| compound | symmetry | theory | volume [Å³ per atom] | experiment |
|---|---|---|---|---|
| orthorhombic LaInO3 | - | optB88-vdW | 14.3 | volume = 13.97 Å³/atom (295 K, diffraction) |
| BeAl6O10 | P2_1/c | BEEF-vdW | 9.0 | - |
| LiAlO2 | P4_12_12 | MS2 | 10.3 | volume = 10.52 Å³/atom (diffraction) |
| L12 CoPt3 | - | r²SCAN0 | 14.6 | volume = 14.06 Å³/atom (diffraction) |
| alpha-SnS | - | PBE0 | 25.3 | volume = 24.31 Å³/atom (diffraction) |
| alpha-InCl | - | rVV10 | 29.6 | volume = 29.56 Å³/atom (diffraction) |
| RhGa3 | P42/mnm | OFR2 | 17.0 | RhGa3 (Cmc21): volume = 15.56 Å³/atom (diffraction) |
| delta-CsPbI3 | Pnma | PBE+D3 | 44.6 | volume = 47.46 Å³/atom (295 K, diffraction) |
| MgBr2 | P-3m1 | RPBE | 35.4 | - |
| KEuGeS4 | P21 | vdW-DF3-opt2 | 25.1 | volume = 25.33 Å³/atom (167 K, diffraction) |
| KSbSe2 | P-1 | vdW-DF-cx | 30.0 | volume = 30.48 Å³/atom (diffraction) |
| H4B2O4 | P2_1/c | HSE | 11.2 | volume = 8.98 Å³/atom (273 K, diffraction) |
| NaAsS2 | P2_1/c | GGA-PBEsol | 22.7 | volume = 23.00 Å³/atom (diffraction) |
| β-CdTeO3 | - | HSEsol | 14.6 | volume = 14.95 Å³/atom (293 K, diffraction) |
| BaHgSe2 | Pmc2_1 | rVV10 | 32.2 | volume = 30.76 Å³/atom (153 K, diffraction) |
| rocksalt ThS | - | SCAN | 23.2 | volume = 22.80 Å³/atom (diffraction) |
| half-Heusler TiNiSb | - | rVV10 | 17.9 | volume = 16.87 Å³/atom (diffraction) |
| Heusler Ni2MnSn | Fm-3m | r²SCAN+rVV10 | 13.5 | volume = 13.85 Å³/atom (diffraction) |
| YNiC2 | Amm2 | rVV10 | 12.5 | - |
| Ni3S4 | Fd-3m | rev-vdW-DF2 | 14.9 | volume = 16.05 Å³/atom (diffraction) |
| TiCl4 | P2_1/c | GGA-PBEsol | 34.0 | volume = 29.62 Å³/atom (150 K, diffraction) |
| BaFe2Se3 | Pnma | HSE06+D3 | 24.2 | volume = 25.21 Å³/atom (300 K, diffraction) |
| Na2SO3 | P-3 | BEEF-vdW | 13.8 | volume = 13.10 Å³/atom (diffraction) |
| hcp Y | - | r²SCANh | 34.0 | volume = 33.01 Å³/atom (diffraction) |